Simulation summary

1. Al3Ga3NAs5 (Pmm2), +0.8% isotropic strain within the (001) plane: PBE volume 21 Å³/atom
2. TiTa3NbC5 (Imm2), +1.5% uniaxial strain along [001], other dimensions held: WC density of states within about 0.2 eV of the Fermi level 0.317 states/eV per atom
3. TiHfSrBaO6 (Cm), [001] axis strained uniaxially by +1%: PBE (remark: doubtful: the reference from which the result counts may be unsound) energy relative to the unstrained cell 0.546 meV/atom
4. MoGeSi (P21/m), [100] axis strained uniaxially by +1%: PBE lattice constant a 6.302 Å, lattice constant b 3.400 Å, lattice constant c 8.531 Å, density 7.146 g/cm³, mean distance to the nearest neighbour 2.557 Å, shortest distance from Ge to its first shell of neighbours 2.525 Å
5. GaScN2O8 (P-4): revPBE mean electron effective mass 3.30 m_e
6. Ge6STe5 (P1): SevenNet-0 (machine-learned potential) shear modulus (Hill average) 12.23 GPa, Young's modulus (Hill average) 30.71 GPa, Poisson's ratio (Hill average) 0.256, longitudinal speed of sound in a polycrystal 2.614 km/s, transverse speed of sound in a polycrystal 1.498 km/s, elastic Debye temperature 163.0 K
7. Al2In5N5Sb2 (R3m): PBEsol volume 18 Å³/atom
8. Al2Zn (P-3m1): r2SCAN (remark: doubtful: the k-mesh, or the interpolation on it, may be too coarse; without LO-TO splitting) highest zone-center phonon frequency 288 cm-1
9. GaInCu2Ni2 (P-6m2): revTPSS density of states at the Fermi level 0.492 states/eV per atom
10. B2 MnAu (Pm-3m): PBE formation energy -0.1 eV/atom
11. HfPtS4 (P2/m): PBEsol calculated smallest direct gap 0.822 eV
12. SiSn (Cm): PBE lattice constant a 10.34 Å, lattice constant b 10.91 Å, lattice constant c 3.136 Å, density 5.511 g/cm³, mean distance to the nearest neighbour 2.642 Å, β of the conventional cell 90.47 °
13. ThCr2Si2-type Pd2LaAs2, -1% isotropic strain within the (001) plane: PET-OMAD-S (machine-learned potential) (remark: without LO-TO splitting) highest zone-center phonon frequency 231 cm-1
14. SrLi2RbSe4 (I4mm): PET-OMat-S (machine-learned potential) elastic constant C44 12.03 GPa
15. MoPtSi (F-43m): PBEsol density 10.50 g/cm³, mean distance to the nearest neighbour 2.540 Å, lattice constant a 5.867 Å, mean distance from the Pt site to its 8 nearest neighbours 2.540 Å
16. AlSb: PBEsol volume 29 Å³/atom; vs lab value: volume 28.86 Å³/atom (diffraction)